formula & space group & case & theory & remark & result & measured \\
\hline
Ga5P2As2Sb (11-20) & R3m & 6.1 Å film & GGA-PBE & - & mean NN distance 2.435 Å; extent of the slab's atomic coordinates along the surface normal 5.008 Å; minimum distance between any two atoms 2.347 Å & - \\
HfSn3O8 & Cmmm & - & SevenNet-0 (machine-learned potential) & - & volume per atom 13 Å³ per atom & - \\
SnGeO4 (100) & Pmn21 & 4.6 Å film & HSE06@PBE & - & conduction band minimum below the vacuum level 6.7 eV & - \\
YOI & P4/nmm & - & r²SCAN+D3(BJ) & - & elastic modulus C44 10.20 GPa; Poisson's ratio νH in the Hill approximation 0.228 & - \\
MoZrN2 (11-20) & P-6m2 & 7.4 Å film & DFT-LDA & - & theoretical E_gap 0.0 eV & - \\
Al4P3N & P-43m & - & GGA-PBEsol & - & K0 104 GPa & - \\
Cd2I3Cl & R-3m & sheet, 3 layers & r²SCAN+D3(BJ) & - & electron band mass 0.43 m0 & - \\
SiAs & - & free-standing 2D crystal & GGA-PBE & - & mean NN distance 2.378 Å; thickness between the outermost atoms 4.864 Å; cell length a 3.696 Å; b lattice parameter 21.36 Å; average distance d_avg from As to the 3 nearest atoms 2.410 Å & - \\
In4CdZnO8 & I-4m2 & In-site Sn, 1 in 8 & r²SCAN & - & cell length a 6.447 Å; cell length c 9.124 Å; avg. dopant–NN distance (6 neighbors) 2.113 Å; relative change in mean atomic volume 0.936 % & - \\
W2NbReS8 & - & sheet & DFT-LDA & - & ionization energy 6.1 eV & - \\
Sr2TiSnO6 & P4mm & - & rigid-ion Morse (force field) & doubtful & volume per atom 13 Å³ per atom & - \\
SnInAg (11-20) & P3m1 & 8.7 Å film & DFT-LDA & - & work function Φ 4.4 eV & - \\
Nb2Cr2CN & P4mm & Co substituting for Cr (next to 1 N), 1 in 8 & DFT-LDA & - & cell length a 3.027 Å; cell length c 7.127 Å; mean shortest interatomic distance from the doping site 1.880 Å; relative change in mean atomic volume -0.205 % & - \\
HfSnS4 & C2/m & sheet, 2 layers & GGA-PBEsol & - & ionization energy 6.4 eV & - \\
AlKF4 & - & film with its surfaces parallel to the (100) planes, about 7 Å thick (on the ordered crystal's own axes), with H for the outermost F & GGA-PBE & - & theoretical minimum direct band gap 5.911 eV & - \\
CuLaOS & Cmme & Cu-site Mg, under +0.5% of biaxial strain in the (110) plane, 25% Mg & GGA-PBE & - & cell length a 5.774 Å; b lattice parameter 5.678 Å; cell length c 8.598 Å; avg. dopant–NN distance (4 neighbors) 2.456 Å; relative change in mean atomic volume 2.587 % & - \\
HgCdCs2Br6 & Fm-3m & - & GGA-PBEsol & - & enthalpy of formation -1.3 eV atom⁻¹ & - \\
MoSeTe & P-3m1 & free-standing 2D crystal, 4 layers & HSE06@PBE & - & theoretical E_gap 0.9 eV & - \\
A-type Lu2O3 (0001) & P-3m1 & 11.5 Å film & revPBE+D3 & - & ionization energy 6.2 eV & - \\
ZrHfGe2O8 & I-4m2 & - & RPBE & - & electron band mass 0.47 m0 & - \\
InAlSc6Y2N10 & Pm & - & GGA-PBEsol & - & enthalpy of formation -1.7 eV atom⁻¹ & - \\
Nb3BaO6 & R3m & - & r²SCAN & doubtful: this method may have relaxed the cell to another structure than the given one & volume per atom 12 Å³ per atom & volume 13.19 Å³/atom (diffraction) \\
PbHgSTe (11-20) & R3m & 7.2 Å film & GGA-PBEsol & - & mean NN distance 2.643 Å; extent of the slab's atomic coordinates along the surface normal 5.113 Å; minimum distance between any two atoms 2.539 Å & - \\
SiO2 (110) & C2221 & 8.8 Å film & SCAN & doubtful: it includes the strain energy of another functional's geometry & surface energy γ 1.7 J m⁻² & SiO2 (amorphous): mean surface energy 0.26 J/m² (siloxane (Si-O-Si) surface) \\